DFT results

With PET-MAD-S 1.6 (machine-learned potential), we obtain for ordered Mg0.5Zn0.5Se0.5S0.5 (#1) a volume of 22.3 Å³/atom.
With PBEsol, we obtain for HfTeH2 (#160) a volume of 13.5 Å³/atom.
With r2SCAN+rVV10, we obtain for ZrCrGe (#139) (remark: doubtful: the cells may be in different spin or electronic states, so their differences needn't come from the stated change) a volume of 16.1 Å³/atom.
Calculations on HfRu2B2 (#139) with PBEsol yield a volume of 11.8 Å³/atom.
With r2SCAN, we obtain for BeSiP2 (I-42d) a volume of 16.7 Å³/atom.
With r2SCAN+SOC, we obtain for La2AgIn3 (P3m1) a volume of 27.8 Å³/atom.
With PBEsol, we obtain for Au2GeSe2Te (#44) a volume of 26.4 Å³/atom.
With r2SCAN, we obtain for FeSi-type RuSi (P213) (+1% uniaxial strain along [110]) a volume of 13.1 Å³/atom.
Calculations on TiNbSe4 (#10) with HSE06+D3(BJ) yield a volume of 20.0 Å³/atom.
With OFR2, we obtain for CaMgLaGa (F-43m) a volume of 26.9 Å³/atom.
Calculations on NiCu4Sn (#216) with r2SCAN yield a volume of 13.0 Å³/atom.
Calculations on Y3Se2SF3 (#155) with HSE06 yield a volume of 17.7 Å³/atom.
Calculations on bixbyite indium sesquioxide (#206) (biaxial ε∥ = -1.2%, (001) plane) with PET-OMAD-S+D3(BJ) (machine-learned potential) yield a volume of 12.8 Å³/atom. Experiment gives unstrained In2O3 (Ia-3) a volume of 12.94 Å³/atom (diffraction).
With mBEEF, we obtain for Co2NbSi2 (#139) a volume of 12.3 Å³/atom.
With r2SCAN+SOC, we obtain for LiSi2As3 (#44) a volume of 21.5 Å³/atom.
With rVV10, we obtain for ordered Sc2S0.5Se1.5Te (#160) a volume of 26.1 Å³/atom.
Calculations on titanium(II) selenide (#194) with HSE06 yield a volume of 16.6 Å³/atom. Measurements on TiSe (P63/mmc) find a volume of 17.06 Å³/atom (diffraction).
With EAM (force field), we obtain for Pd5PtAg2 (P2/m) a volume of 15.2 Å³/atom.
Calculations on Na2LuScSeS3 (Pm) with PBEsol yield a volume of 21.1 Å³/atom.
With PBEsol+D3(BJ), we obtain for ordered Mg0.4Hg0.6Se0.6Te0.4 (#160) a volume of 29.5 Å³/atom.
With MACE-MPA-0 (machine-learned potential), we obtain for RbNaS (#187) a volume of 30.5 Å³/atom. Measurements on RbNaS (P4/nmm) find a volume of 27.78 Å³/atom (diffraction).
Calculations on CdHg5Se2Te4 (#8) (at 3 GPa) with r2SCAN+D3(BJ) yield a volume of 30.9 Å³/atom.
Calculations on YAgSn (P-6m2) with PET-OMAD-S (machine-learned potential) yield a volume of 22.9 Å³/atom.
Calculations on BaZnOSe (#156) with HSE06 yield a volume of 23.1 Å³/atom.